1. Co₅Fe₂Ge [Pbam]: r2SCAN meta-GGA volume 11.4 Å³ per atom
2. Rh3InSnSe2 [R-3m]: r²SCAN+rVV10 volume 18.5 Å³ per atom
3. MgSn(AsO4)2 [C2/m]: HSE06 hybrid DFT volume 12.4 Å³ per atom
4. GaO₉V₃ [P2₁/m]: HSE06 hybrid DFT volume 10.2 Å³ per atom
5. AgGaSe₅Zn₃ [P1]: r²SCAN+rVV10 volume 23.3 Å³ per atom
6. NaBi2FeO6 [R3]: r²SCAN+U volume 13.5 Å³ per atom
7. cubic GeTe [Fm-3m]: rev-vdW-DF2 volume 27.0 Å³ per atom [experiment: volume = 27.16 Å³/atom (diffraction)]
8. GaO₂Rb [Pbca]: r2SCAN meta-GGA volume 16.2 Å³ per atom
9. Ru₃Sn [P4/mmm]: r2SCAN meta-GGA volume 15.1 Å³ per atom
10. Cu₂Sb₂Sr [P4/nmm]: r2SCAN meta-GGA volume 22.4 Å³ per atom
11. Mg₂₅S₃₂Zn₇ [P4̄3m], without spin polarization: r²SCANh volume 22.0 Å³ per atom
12. HgIn₄SeTe₂ [Cm]: r²SCAN+rVV10 volume 33.6 Å³ per atom